Ba2CsBrCl4 [I4/mcm, #140] by HSE06 => calculated lowest direct bandgap 6.08 eV
PdK4Se4S [Pmm2, #25] by r²SCAN+rVV10 => magnetic moment 0.0 Bohr magnetons per atom
PaNSe [P4/nmm, #129] by r²SCAN+rVV10 => G 79.6 GPa, modulus of elasticity in tension 200 GPa
Fe2EuP2 [I4/mmm, #139] by PBE => E_f -0.9 eV per atom
simmonsite AlLiNa2F6 by r²SCAN => volumetric mass density 3.12 g cm⁻³, decomposition energy ΔEd (compound minus competing phases) 0 meV/atom, energy of cohesion 4.70 eV per atom
MoCrNa2S4 [R-3m, #166] by r²SCAN => volume per atom 19 Å^3/atom
FeGa2 [Fddd] by PBE => largest site-resolved magnetic moment 1.31 μ_B, saturation magnetization 0.00 T, energy of the lowest non-ferromagnetic order relative to the ferromagnetic state -37 meV per magnetic atom
ReRb2Br6 [P-3m1, #164] by r²SCAN => magnetisation μ_0M computed with the r²SCAN functional 0.00 T
BaTiSe3 [P63mc] by HSEsol => calculated lowest direct bandgap 0.17 eV, volumetric mass density 5.52 g cm⁻³, decomposition energy ΔEd (compound minus competing phases) 3 meV/atom [experiment: BaTiSe3 (P31c): band gap 0.2 eV (lowest absorption edge in polarised infrared transmission)]
Ca3Cu3ZnAl [Cmc21] by r²SCAN => volumetric mass density 4.03 g cm⁻³, energy of cohesion 3.05 eV per atom, density of states at the Fermi level 0.561 per eV per atom
boron oxide [Cmcm, #63] by r²SCAN => E_f -2.5 eV per atom [experiment: B2O3 (phase not stated): formation enthalpy -1263.6 kJ/mol (298 K)]
KLaCrOsO6 [F-43m] by r²SCAN => E_f -2.2 eV per atom
Heusler SnCuRh2 [Fm-3m, #225] by r²SCAN => centroid of the occupied copper d states -2.33 eV
CoICl [I212121, #24] by r²SCAN+U+rVV10 => largest site-resolved magnetic moment 2.54 μ_B, saturation magnetization 0.00 T, energy of the lowest non-ferromagnetic order relative to the ferromagnetic state -25 meV per magnetic atom
CoNpB4 [P4/mmm, #123] by r²SCAN => largest site-resolved magnetic moment 3.20 μ_B, abs((N_↑ − N_↓)/(N_↑ + N_↓)) at EF 12 %
EuBa2O3 [Cmcm, #63] by the free ion's multiplets => effective magnetic moment of the free f ion at 300 K 7.9 μ_B
Ni5Ga6 [P4/mmm] by r²SCAN => bulk elastic modulus 158 GPa
ZnLaGeH [P4/nmm, #129] by PBE => volumetric mass density 6.63 g cm⁻³, decomposition energy ΔEd (compound minus competing phases) -69 meV/atom, energy of cohesion 3.47 eV per atom, density of states at the Fermi level 0.086 per eV per atom
Mn4As2Te [R3m, #160] by r²SCAN+rVV10 => calculated energy gap 0.1 eV
Al4GaSc4Ce [R-3m, #166] by r²SCAN => magnetic moment 0.0 Bohr magnetons per atom
V2KSe4 [P-1, #2] by PBE => largest site-resolved magnetic moment 1.43 μ_B, saturation magnetization 0.00 T, energy of the lowest non-ferromagnetic order relative to the ferromagnetic state 0.0 meV per magnetic atom
CuReO4 [P63] by r²SCAN => volumetric mass density 3.60 g cm⁻³, decomposition energy ΔEd (compound minus competing phases) 38 meV/atom, energy of cohesion 5.20 eV per atom [experiment: CuReO4 (phase not stated): density 5.7 g/cm³]
NpGeSi [Cc] by r²SCAN => volumetric mass density 9.13 g cm⁻³, decomposition energy ΔEd (compound minus competing phases) 67 meV/atom, energy of cohesion 4.77 eV per atom, density of states at the Fermi level 0.54 per eV per atom
SnRhTa [P63mc, #186] by r²SCAN => volume per atom 18 Å^3/atom